First-principles data

1. rock salt Al0.83Sc0.17N with In on 4.17% of the cation sites, stress-free, one quasi-random Al38Sc8In2N48 cell: DFT-LDA (remark: not checked against measurements) lattice constant a 4.128 Å
2. wurtzite-type Al0.75Sc0.25N containing O at 6.25% of anion sites and charge-balancing cation vacancies at 2.08% of cation sites, (0001) film, equibiaxial strain +2%, one SQS realization, cell contents Al35Sc12N45O3: r²SCAN+rVV10 (remark: not checked against measurements) lattice constant a 3.286 Å, c-axis lattice parameter 4.898 Å
3. w-GaN:Sc with Sc at 25% of cation sites, (0001) film, equibiaxial strain +2%, one SQS realization, cell contents Ga36Sc12N48: r²SCAN+rVV10 (remark: not checked against measurements) lattice constant a 3.332 Å, c-axis lattice parameter 5.096 Å
4. rutile modification of TiO2, (110) film at +2% biaxial strain, space group Ima2, the ideal rutile cell's axes a ≤ b: DFT-LDA (remark: not checked against measurements) a 4.575 Å, b lattice parameter 4.575 Å, c-axis lattice constant 2.977 Å, formula-unit volume 31.15 Å³, largest cell-angle deviation Δθ_max from 90° 1.7 deg
5. layered hexagonal GaN doped with 8.33 cat% In, held flat, cell and ions relaxed to zero stress, single Ga44In4N48 SQS cell: r²SCAN+rVV10 (remark: not checked against measurements) lattice constant a 3.334 Å, c-axis lattice parameter 4.742 Å
6. wurtzite AlN with Zn on 16.7% of the cation sites and Ge on 16.7% of the cation sites, stress-free, one quasi-random Al32Zn8Ge8N48 cell: r²SCAN+rVV10 (remark: not checked against measurements) lattice constant a 3.129 Å, c-axis lattice parameter 5.058 Å
7. CaPb3 in Pm-3m: DFT (PBEsol) (remark: the lattice has imaginary phonons at 295 K in one or more functionals) a 4.862 Å [expt.: a = 4.901 Å (X-ray diffraction)]
8. Ge-substituted Al0.67Sc0.33N in the rocksalt structure (cation-site occupancy: 6.25% Ge, 2.08% compensating vacancies), cell and ions relaxed to zero stress, single Al28Sc16Ge3N48 SQS cell: DFT (PBEsol) (remark: not checked against measurements) lattice constant a 4.220 Å